Task: estimate the r2SCAN result for PaZrC<sub>2</sub> in #166.
Answer: magnetization M 0.00 Bohr magnetons per atom

Q: What does HSE06 give for EuSn(BO<sub>3</sub>)<sub>2</sub> in #148?
A: The calculated lowest direct bandgap is 1.67 eV.

Task: estimate the PBEsol result for BiInO3 in R3c.
Answer: mean atomic volume 14.3 Å³/atom
When BiInO3 (Pna21) is measured, the volume is 13.99 Å³/atom (diffraction).

Task: estimate the r2SCAN result for FeCo<sub>2</sub>Si<sub>3</sub> in #19.
Answer: density 6.64 g/cm³, energy relative to the most stable decomposition products 8 meV atom⁻¹, atomization energy per atom 5.10 eV/atom and total density of states (TDOS) at E<sub>F</sub> 0.21 per eV per atom